Calculated properties

| crystal | space group | case | expt. | method | remark | result |
|---|---|---|---|---|---|---|
| LiInBr2I2 | P2/m | (100) in-plane biaxial strain of +1% | - | HSE06@PBE | - | calculated bandgap 2.3 eV |
| rock-salt strontium telluride | - | - | - | DFT-r2SCAN | - | average volume per atom 38 Å³/atom |
| SnFeGe | Ima2 | FM state | - | DFT-PBE | - | density of states within about 0.4 eV of the Fermi energy 0.587 states/eV per atom; spin polarization near the Fermi level -22.01 %; largest single-site spin moment (m_max) 1.546 μ_B |
| Ti4VC5 | R-3m | - | - | PET-OMat-S (machine-learned potential) | - | G_Hill 170.7 GPa; Young's modulus (Voigt–Reuss–Hill average) 418.4 GPa; stiffness matrix element C11 476.2 GPa; stiffness matrix element C12 137.2 GPa; stiffness matrix element C13 149.6 GPa; stiffness matrix element C33 460.9 GPa |
| ReTe2 (rhenium ditelluride) | P-3m1 | - | - | DFT-PBE | doubtful: it includes the strain energy of another functional's geometry | E − E(R3m) 91.16 meV/atom |
| schreibersite (triiron phosphide) | - | - | - | DFT-r2SCAN | - | average volume per atom 11 Å³/atom |
| Pb2Se2VO8Cl | P21 | - | volume = 15.75 Å³/atom (293 K, diffraction) | DFT (LDA) | - | average volume per atom 15 Å³/atom |
| CuPt-ordered InP0.5As0.5 | - | - | - | GFN1-xTB (tight binding) | without LO-TO splitting | top zone-centre optical mode 327 cm^-1 |
| ZrW2TiSi4 | Pm | -1.5% biaxial strain in the (001) plane | - | DFT-PBEsol | - | density of states within about 0.2 eV of the Fermi energy 0.677 states/eV per atom |
| Al2O2Se | I4/mmm | - | - | DFT (LDA) | - | average volume per atom 12 Å³/atom |
| MgZnSe2 | P3m1 | +0.8% biaxial strain in the (0001) plane | - | DFT-PBEsol | without LO-TO splitting | top zone-centre optical mode 289 cm^-1 |
| GaP (gallium phosphide) | - | (110) in-plane biaxial strain of +2% | - | PET-OMAD-S (machine-learned potential) | - | lowest zone-center optical phonon frequency (negative if imaginary) 329.1 cm^-1 |
| BiPO4 (bismuth phosphate) | Cmcm | (010) in-plane biaxial strain of +1.5% | unstrained BiPO4 (P21/m): volume = 13.44 Å³/atom (diffraction) | PET-OMat-S (machine-learned potential) | - | average volume per atom 14 Å³/atom |
| Y3ScO6 | R3 | - | - | DFT-r2SCAN | doubtful | harmonic mean of the directional hole effective masses 2.872 mₑ |
| CdTe (cadmium telluride) | - | - | volume = 34.01 Å³/atom (diffraction) | DFT-r2SCAN | - | average volume per atom 35 Å³/atom |
| Pb2Ge2Se3Te | Pm | - | - | rev-vdW-DF2 | - | heat of formation -0.3 eV/atom |
| CSi3 | P3m1 | +2.4% biaxial strain in the (0001) plane | - | Tersoff (force field) | - | average volume per atom 15 Å³/atom |
| In3Al3P2As4 | Cm | +1.6% biaxial strain parallel to (010), zero out-of-plane strain | - | DFT-PBEsol | - | conduction-band effective mass 0.06 mₑ |
| Ba2HfPbO6 | P4/mmm | uniaxially strained by -2.4% along [001] | - | DFT-PBE | - | strain energy 6.524 meV/atom; uniaxial stress (tension positive) -5.765 GPa |
| InBAs2 | P3m1 | - | - | PW91 | - | average volume per atom 21 Å³/atom |
| ordered Ge0.5Si0.5O2 | Cmmm | +3% biaxial strain parallel to (001), zero out-of-plane strain | - | HSE06@PBE | - | calculated Eg (direct) 4.370 eV |
| Al3PAsSb | Imm2 | - | - | PET-MAD-S 1.6 (machine-learned potential) | - | G_Hill 36.80 GPa; Young's modulus (Voigt–Reuss–Hill average) 92.69 GPa; Hill-averaged Poisson ratio 0.259; empirically estimated Vickers hardness 5.557 GPa; longitudinal acoustic velocity (polycrystalline average) 5.657 km/s; speed of sound (shear waves, polycrystal) 3.225 km/s |
| TaWRu3Co3 | P4mm | +1.5% biaxial strain in the (001) plane, other dimensions held | - | DFT-PBEsol | - | density of states within about 0.2 eV of the Fermi energy 0.937 states/eV per atom; strain energy 11.20 meV/atom; ⟨σ∥⟩ (tension positive) 9.229 GPa |
| Cu3NbSe3S | R3m | +2% biaxial strain parallel to (11-20), zero out-of-plane strain | - | RPBE | - | harmonic mean of the directional hole effective masses 0.684 mₑ |
| GaAl2BN4 | Pm | - | - | DFT-PBE | - | unit-cell parameter a 4.890 angstrom; unit cell dimension b 3.023 angstrom; unit-cell edge length c 5.241 angstrom; density 4.083 g/cm^3; mean nearest-neighbour distance 1.748 angstrom; angle between the a and c axes of the conventional cell 90.28 ° |
| AlBP2 | P-6m2 | - | - | rSCAN | - | calculated bandgap 0.0 eV |
| spinel CdCr2Se4 | Fd-3m | +2% uniaxial strain along [111] | unstrained CdCr2Se4 (Fd-3m): volume = 22.07 Å³/atom (diffraction) | DFT-PBE | - | average volume per atom 23 Å³/atom |
| Cd7NiO8 | Cm | - | - | PBE+U | - | unit-cell parameter a 12.50 angstrom; unit cell dimension b 7.358 angstrom; unit-cell edge length c 5.689 angstrom; angle between the a and c axes of the conventional cell 90.10 ° |
| rock-salt niobium carbide | Fm-3m | - | bulk modulus = 281 GPa (powder, synchrotron X-ray diffraction in a diamond anvil cell to 38 GPa) | DFT-PBE | - | bulk modulus B 302 GPa |
| YNiBi | F-43m | using the YPdBi cell parameters | - | DFT-PBE | - | magnetization M 0.0 μB per atom |
| Fe5Mo3 | Im-3m | (111) in-plane biaxial strain of +1.2% | - | EAM (force field) | - | average volume per atom 13 Å³/atom |
| CuNi7 | Fm-3m | - | - | DFT-r2SCAN | - | density of states within about 0.2 eV of the Fermi energy 1.103 states/eV per atom; spin polarization near the Fermi level -75.34 %; G_Hill 96.62 GPa; Young's modulus (Voigt–Reuss–Hill average) 251.7 GPa; stiffness matrix element C11 287.2 GPa; stiffness matrix element C12 174.7 GPa |